Computed values

formula  space group  system  method  remark  result  expt.
Ir₂TlPb₂  P3̄m1  -  PET-OMat-S (machine-learned potential)  without LO-TO splitting  highest zone-center phonon frequency 125 cm-1  -
GeSiO4  Cmmm  +1% biaxial strain in the (001) plane  LDA  -  computed band gap 2.7 eV  -
Ba2OI2  Cmmm  -  PBE  -  volume 37 Å³/atom  -
tungsten phosphide  I4₁md  -  MACE-MPA-0 (machine-learned potential)  -  lowest optical phonon at the zone centre (negative if imaginary) 116.3 cm⁻¹  -
Ba₃Cd₂Sb₄  C2/m  uniaxial [010] strain of -1%  PBE  -  energy relative to the unstrained cell 0.467 meV/atom; uniaxial stress, positive in tension -0.386 GPa  -
ordered Sn₀.₁₈₇₅Si₀.₃₁₂₅Ge₀.₅  Pmm2  -  PW91  -  formation energy 0.1 eV/atom  -
ordered GeS₀.₂₅Se₀.₃₇₅Te₀.₃₇₅  Pmm2  -  PBE  -  mean electron effective mass 0.20 m_e  -
ordered CdSn₀.₅Ge₀.₅O₃  R3  -  PBE  -  volume 13 Å³/atom  -
TiNb  Cmmm  +3% biaxial strain parallel to (010)  PBE  -  lattice constant a 3.360 Å; lattice constant b 4.466 Å; lattice constant c 4.781 Å; density 6.518 g/cm³; mean distance to the nearest neighbour 2.794 Å; shortest distance from Ti to its first shell of neighbours 2.794 Å  -
NbTaGa6  C2/m  -  PET-MAD-S 1.6 (machine-learned potential)  -  volume 16 Å³/atom  -
YLiOTe  P3m1  -  r2SCAN  -  formation energy -2.1 eV/atom  -
Ag₂ZnSiSe₄  P3̄m1  -  LDA  -  density of states within about 0.2 eV of the Fermi level 0.411 states/eV per atom  -
gray selenium (Se)  -  -  HSE06  -  computed smallest direct gap 1.186 eV  smallest direct gap = 1.95 eV (at an unstated temperature)
Si2N2O  Cmc21  +3.6% biaxial strain in the (010) plane, other dimensions held  GW (G₀W₀@PBE)  -  computed band gap 6.3 eV  -
Ge8SSe4Te3  Pm  +3% uniaxial strain along [010]  rev-vdW-DF2  -  volume 25 Å³/atom  -
Cs3BrI2  I4/mmm  -2.25% biaxial strain in the (001) plane, other dimensions held  PBE  -  mean electronic relative permittivity 2.848  -
TiBiRu₂O₆  R3  -  PBEsol  -  formation energy -1.4 eV/atom  -
ordered BaZr₀.₅Hf₀.₅O₃  P4/mmm  -  PBE  -  density 7.109 g/cm³; mean distance to the nearest neighbour 2.277 Å; lattice constant a 4.213 Å; lattice constant c 8.427 Å; mean distance from the Hf site to its 6 nearest neighbours 2.103 Å  -
YSc₂Al₂N₅  R3m  ordered, space group R3m, 30% unlike pairs  PBEsol  doubtful: the gap is so narrow that the bands may be crossed or inverted  computed band gap 0.1 eV  -
Al2GeSiO7  Cm  -  PBEsol  without LO-TO splitting  highest zone-center phonon frequency 1096 cm-1  -
pyrochlore gadolinium stannate  -  -  PBE+U  -  formation energy -3.0 eV/atom  -
niobium phosphide  I4₁md  +0.8% biaxial strain parallel to (001)  PBEsol  -  strain normal to the (001) plane -0.651 %  -
PtPdGeSi  P2₁/m  -  MACE-MPA-0 (machine-learned potential)  without LO-TO splitting  highest zone-center phonon frequency 314 cm-1  -
MnCo  P4/mmm  biaxially strained by -3% in the (110) plane, cell otherwise fixed  LDA (VWN)  -  net magnetic moment 0.1 μB/atom  -
TaMnGe₄  C2/m  uniaxial [010] strain of +2.4%  r2SCAN  -  net magnetic moment 0.4 μB/atom  -
CsGaTe2  C2/c  -3% biaxial strain in the (010) plane  PBEsol  -  energy relative to the unstrained cell 7.407 meV/atom; mean in-plane stress, positive in tension -1.033 GPa  -
ordered Sc₀.₅In₀.₅N  R3̄m  biaxially strained by +2% in the (0001) plane, cell otherwise fixed  PBEsol  -  mean distance to the nearest neighbour 2.295 Å; shortest distance from N to its first shell of neighbours 2.275 Å; longest distance from N to its first shell of neighbours 2.352 Å  -
MgNd  P4/mmm  -1% biaxial strain parallel to (001)  PBEsol  -  density of states within about 0.4 eV of the Fermi level 3.899 states/eV per atom; largest spin moment on one atom 3.284 μB  MgNd (Pm-3m): ordered moment = 2.56 μB (for Nd, give or take 0.1, at 1.6 K, by neutron diffraction, on a powder)
La2PtAu  Amm2  -  PBE  -  density of states within about 0.2 eV of the Fermi level 0.823 states/eV per atom  -
ScInGa₂O₆  R3  -0.75% biaxial strain parallel to (0001)  SevenNet-0+D3(BJ) (machine-learned potential)  -  volume 11 Å³/atom  -
epsilon-tantalum nitride  P6̄2m  +1.5% biaxial strain parallel to (101̄0)  r2SCAN  -  lattice constant c 2.957 Å; density 13.90 g/cm³; mean distance to the nearest neighbour 2.090 Å; shortest distance from Ta to its first shell of neighbours 2.040 Å; longest distance from Ta to its first shell of neighbours 2.194 Å; strain normal to the (10-10) plane -0.992 %  unstrained TaN (hexagonal, P-62m): density = 14.1 g/cm³ (directly measured, not X-ray density); unstrained TaN (ε, hexagonal, P-62m): a = 5.191, c = 2.906 Å
TaNbO₅  Pmn2₁  -  LDA  doubtful: it includes the strain energy of another functional's geometry  formation energy -3.1 eV/atom  -